* ordered Cs0.5Rb1.5Se3 (space group Cm), (001) biaxial strain, ε∥ = -4.5%, ε⊥ = 0: LDA electron effective mass m* 0.54 m₀
* O4 Sn1 Ti1 (space group P-3m1), pressure: 2 GPa: rigid-ion Morse (force field) V/N 25 Å³ per atom
* Al4 Co3 Ni1 (space group R3), -1% uniaxial strain parallel to [11-20]: PBE mean ε_trans 0.328 %
* In1 S1, ultrathin sheet: GLLB-SC electron effective mass m* 0.67 m₀
* Au2 Bi1 (space group Fd-3m): r²SCAN density of electronic states g(E) within roughly 0.2 eV on either side of the Fermi level 0.234 states/eV per atom, VRH shear modulus G 21.55 GPa, modulus of elasticity (Hill average) 60.73 GPa, C11 136.2 GPa, C12 98.59 GPa, C44 23.62 GPa
* cubic double perovskite Rb2KBiF6: WC V/N 21 Å³ per atom; vs measured: volume = 20.56 Å³/atom (diffraction)
* forsterite (Mg2SiO4), -1.6% uniaxial strain parallel to [100]: rigid-ion Morse (force field) total energy per atom referenced to zero strain 1.239 meV/atom, axial stress under uniaxial loading (tensile positive) -2.383 GPa
* Mo1 Si4 Ti2 Zr1 (space group Pm): r²SCAN density of electronic states g(E) within roughly 0.2 eV on either side of the Fermi level 0.506 states/eV per atom
* Al2 Na1 Zn2 (space group I4/mmm): LDA lowest q = 0 optical phonon frequency ν_opt (minus sign if imaginary) 112.3 1/cm
* InGaAl2N4 (space group P-42m), +4.5% biaxial strain in the (100) plane: LDA V/N 12 Å³ per atom
* Ge1 Ni3 Pt1 Si3 (space group Pm), -1.5% uniaxial strain parallel to [001]: LDA density of electronic states g(E) within roughly 0.2 eV on either side of the Fermi level 0.311 states/eV per atom
* Ag4 Ge2 Zr3 (space group P-62m): PET-OMat-S (machine-learned potential) VRH shear modulus G 45.77 GPa, modulus of elasticity (Hill average) 121.1 GPa, C11 168.7 GPa, C12 64.93 GPa, C13 103.2 GPa, C33 145.2 GPa
* Ga3AlN4 (space group Cm), +2.4% uniaxial strain along [001], other dimensions held: PET-OMAD-S (machine-learned potential) total energy per atom referenced to zero strain 6.657 meV/atom, axial stress under uniaxial loading (tensile positive) 7.794 GPa
* cubic BaZrO3 (space group Pm-3m): PBE (remark: without LO-TO splitting) ω_max(Γ) 470 1/cm; vs measured: highest zone-centre phonon = 516 cm⁻¹ (cubic perovskite, single crystal, infrared reflectivity with Kramers-Kronig analysis)
* N3 Nb1 Ti1 V1 (space group Imm2), +1.5% uniaxial strain parallel to [100]: PBE maximum first-shell bond length around niobium 2.218 Å, mean ε_trans -0.421 %
* C2 Hf1 Si1 (space group P3m1): PBE V/N 13 Å³ per atom